First-principles data

Ag6SnSO8 in I41/amd was studied in HSE06, where its calculated VBM–CBM gap equals 0.53 eV.

IrTlS$_2$ in P6$_3$/mmc, No. 194 was studied in SCAN, where its calculated VBM–CBM gap equals 0.00 eV.

GaIn$_4$Sb$_2$As$_3$ in Cm, No. 8 was studied in GAM, where its calculated VBM–CBM gap equals 0.00 eV.

C$_8$H$_{18}$N$_2$Te$_4$ in C2/m, No. 12 ((100) in-plane biaxial strain of +0.75%) was studied in HSE06+D3(BJ), where its calculated VBM–CBM gap equals 1.32 eV.

Ir$_3$MnO$_8$ in R$\bar{3}$m, No. 166 (uniaxial ε_[11$\bar{2}$0] = +2%, ε$_⊥$ = 0) was studied in PBEsol+DMFT, where its calculated VBM–CBM gap equals 0.00 eV.

Within HSE06, CrCoY$_2$O$_6$ in R$\bar{3}$, No. 148 is found to have a calculated VBM–CBM gap of 3.37 eV.

SnCdK$_2$Br$_6$ in R3, No. 146 was studied in HSE06, where its calculated VBM–CBM gap equals 2.52 eV.

Hg$_3$CdS$_4$ in R3m, No. 160 (uniaxial ε_[11$\bar{2}$0] = +2.4%, ε$_⊥$ = 0) was studied in HSE06, where its calculated VBM–CBM gap equals 0.63 eV.

cubic antiperovskite Ca$_3$GeO in Pm$\bar{3}$m, No. 221 (under 4 GPa) was studied in PBEsol+D3(BJ), where its calculated VBM–CBM gap equals 0.00 eV. Experiment gives Ca3GeO (Imma) an optical gap of 0.8 eV (from a Tauc plot for a direct gap, at room temperature, by diffuse reflectance, on a pressed powder).

Within ωB97X, Ga2AsSb in Amm2 is found to have a calculated VBM–CBM gap of 4.34 eV. In experiments on GaAs0.5Sb0.5 (alloy, F-43m), the band gap is 0.81 eV.

In$_2$KRbP$_2$O in I4mm, No. 107 was studied in PBEsol, where its calculated VBM–CBM gap equals 0.00 eV.

Within optB88-vdW, C$_5$BCl$_2$MnO$_5$ in Fdd2, No. 43 (under 1 GPa) is found to have a calculated VBM–CBM gap of 3.53 eV.